First-principles data

1. Ni3B (trinickel boride) (space group No. 62): a learned potential, at 300 K with vibrations, on a structure that the potential relaxed and DFT didn't mean atomic volume at T = 300 K from a machine-learned force field with lattice vibrations 9.34 Å3/atom [lab value: volume = 9.48 Å³/atom (293 K, diffraction)]